## ordered GaTe0.25Se0.75 (space group P3m1), uniaxial [0001] strain of +0.5%
SevenNet-0+D3(BJ) (machine-learned potential) results
lowest Γ-point phonon frequency excluding acoustic modes (imaginary reported as negative): 17.70 1/cm

## LaPd2In (space group P63/mmc), at 8 GPa
MS2 results
remark: doubtful: the average over energy may be far from the value at the Fermi level itself, and can even change the other way
density of states within about 0.2 eV of the Fermi energy: 0.494 states/eV per atom

## wurtzite GaP (space group P63mc), +1% uniaxial strain along [11-20], other dimensions held
GGA-PBEsol results
mean nearest-neighbor separation: 2.356 Å
shortest P–neighbor distance in the first coordination shell: 2.356 Å
largest P–ligand distance in the first coordination shell: 2.366 Å

## VNi2Pb (space group Fm-3m)
GGA-PBE results
remark: doubtful
net magnetization: 0.36 μB per atom

## NbWMo2Se8 (space group Pmm2)
GGA-PBEsol results
remark: doubtful
density of states within about 0.4 eV of the Fermi energy: 0.282 states/eV per atom

## In3Cu5O4 (space group Pm), at 6 GPa
GGA-PBE results
mean atomic volume: 14.7 Å^3/atom

## YNbPtZn (space group Pm), +0.5% biaxial strain in the (001) plane
CHGNet 0.3.0 (machine-learned potential) results
remark: doubtful: it relaxed to a cell whose proportions differ from the given one's by over 8%
elastic strain energy: 0.474 meV atom⁻¹
half-trace of the in-plane stress tensor (compression negative): 0.750 GPa

## GaAlO3 (space group R32), (0001) in-plane biaxial strain of -1%
MACE-MPA-0 (machine-learned potential) results
elastic strain energy: 2.934 meV atom⁻¹
half-trace of the in-plane stress tensor (compression negative): -5.099 GPa

## ordered CsSn0.5Ge0.5I3 (space group P4/mmm)
PBEsol0 results
calculated smallest valence-to-conduction band gap at the same k-point: 1.015 eV
observed: CsSn0.5Ge0.5I3 (alloy, R3m): band gap 1.5 eV (film, optical absorption)

## ordered Sr0.5Ca0.5ZrO3 (space group I-42m)
vdW-DF-C09 results
average electron effective mass: 0.89 m_e

## TiVSe2Te2, free-standing 2D crystal, -2% in-plane biaxial strain
PET-OMat-S (machine-learned potential) results
elastic strain energy: 5.899 meV atom⁻¹
average in-plane stress σ2D (+ tensile, − compressive): -1.333 N/m

## HfSnS4 (space group Cmmm), at 3 GPa
GGA-PBE results
density of states within about 0.2 eV of the Fermi energy: 0.070 states/eV per atom

## TiVW (space group Imma)
DFT-LDA results
mean atomic volume: 15.3 Å^3/atom

## NbMoN2 (space group P-6m2)
PW91 results
remark: without LO-TO splitting
highest Γ-point phonon frequency: 619 1/cm

## LaLuAl2O6 (space group I-42m)
MACE-MPA-0 (machine-learned potential) results
mean atomic volume: 10.6 Å^3/atom

## 1T-NbTe2 (space group P-3m1), (0001) in-plane biaxial strain of +1.5%
PBE+D3(BJ) results
perpendicular strain ε⊥ along the (0001) normal: -1.071 %